Computed values

| crystal | symmetry | case | theory | remark | result | experiment |
|---|---|---|---|---|---|---|
| β-GaSe | P63/mmc | sheet, 4 layers | PBE+D3 | - | ionization energy 5.22 eV | GaSe (P-6m2): ionisation energy 5.4 eV (ultraviolet photoemission in ultrahigh vacuum) |
| (0001)-oriented rhombohedral InCu3O2 surface | R-3m | slab thickness = 9.7 Å | DFT-PBEsol | - | density of states within about 0.2 eV of the Fermi energy 0.054 states/eV per atom | - |
| α-quartz silica | - | - | DFT-PBEsol | - | formation energy per atom -2.88 eV atom⁻¹ | formation enthalpy -910.94 kJ/mol (alpha, 298 K) |
| 2H-vanadium disulfide | P6_3/mmc | isolated sheet, N = 4 layers | DFT (LDA) | doubtful | cleavage energy Ecl 0.44 J/m² | - |
| orthorhombic Hf3P2 | Pnma | niobium substituting for hafnium (site 1 of 3), 1 in every 24 substituted | DFT-r2SCAN | doubtful: it includes the strain energy of another functional's geometry | substitution energy E_sub 0.66 eV | - |
| alpha-magnesium | - | substitutional silver, with 6.25% silver | DFT-PBEsol | - | density of states within about 0.4 eV of the Fermi energy 0.389 states/eV per atom | - |
| rhombohedral BaAlBTiO6 | R3 | - | DFT-PBEsol | doubtful: it includes the strain energy of another functional's geometry | enthalpy of mixing ΔH_mix from the R-3 end members BaB2TiO6 and BaAl2TiO6 69.72 meV atom⁻¹ | - |
| (110)-oriented c-boron phosphide surface | - | slab thickness = 6.4 Å | DFT-HSE06 | - | calculated smallest valence-to-conduction band gap at the same k-point 2.369 eV | BP (F-43m): smallest direct gap 4.25 eV (film, photo- and electroreflectance) |
| (100)-oriented orthorhombic Mg2Cu2SnSb surface | Pmn2_1 | slab thickness = 4.3 Å | DFT-PBEsol | - | density of states within about 0.2 eV of the Fermi energy 0.366 states/eV per atom | - |
| Eu2Pt2Al5Ga | Amm2 | - | MACE-MPA-0 (machine-learned potential) | - | mean atomic volume 20.1 Å3/atom | - |
| GaBNP | R3m | - | DFT-PBE | - | unit cell dimension a 3.224 Å; c-axis lattice parameter 16.05 Å; ρ 4.330 g/cm^3; average nearest-neighbor distance 1.780 Å; shortest interatomic contact 1.569 Å | - |
| PbGe | P3m1 | (11-20) surface, 5.8 Å film | DFT-PBEsol | - | density of states within about 0.2 eV of the Fermi energy 0.269 states/eV per atom | - |